DFT results

| crystal | space group | case | method | remark | result | lab value |
|---|---|---|---|---|---|---|
| wurtzite-derived Mg2PN3 | - | Nb atom occupying a Mg lattice site, 1 in 12 | DFT-HSE06 | doubtful: two programs disagree under PBEsol | largest on-site spin moment 1.445 Bohr magnetons | - |
| Pb3 S2 Se1(001) surface | Immm | 12.7 Å film | DFT-PBEsol | - | γ_surf 0.4 J/m2 | - |
| nickel hydride (Ni2H) | P-3m1 | - | PBEsol+DMFT | - | largest paramagnetic-state d-shell local moment at long times 0.199 Bohr magnetons; largest unscreened (instantaneous) d-shell local moment 1.013 Bohr magnetons; quasiparticle mass renormalisation 1.899 | - |
| hafnium nickel antimonide (HfNi6Sb) | P4/mmm | neutral Ni vacancy defect (next to 8 Ni and 4 Sb), 32-atom cell | DFT-HSE06 | - | density of states N(E) averaged over approximately E_F ± 0.4 eV 0.343 states/eV per atom | - |
| OsTlCl6 | R-3m | neutral Tl vacancy, 32-atom cell, from the pure elements | DFT-PBEsol | - | formation energy E_f 2.4 eV | - |
| Rb4IrO4 | I4/m | (100) surface, 16.3 Å film | DFT-r2SCAN | not the ground state | electron affinity (EA) 1.0 eV | - |
| TaPtCuZn intermetallic | F-43m | (110) facet, 17.4 Å film | DFT-r2SCAN | - | avg. NN distance r_NN 2.581 Å; film thickness t from the outermost nuclear positions 16.33 Å; minimum atomic pair distance r_min 2.490 Å | - |
| indium gallium nitride (In4GaN5) | R3m | neutral N vacancy defect (site 1 of 5), 30-atom cell | DFT (LDA) | - | calculated maximum gap around the Fermi energy 0.388 eV; calculated occupied-unoccupied gap 0.000 eV | Ga0.2In0.8N (alloy, P63mc): band gap 0.98 eV (film, 10 K, photoluminescence) |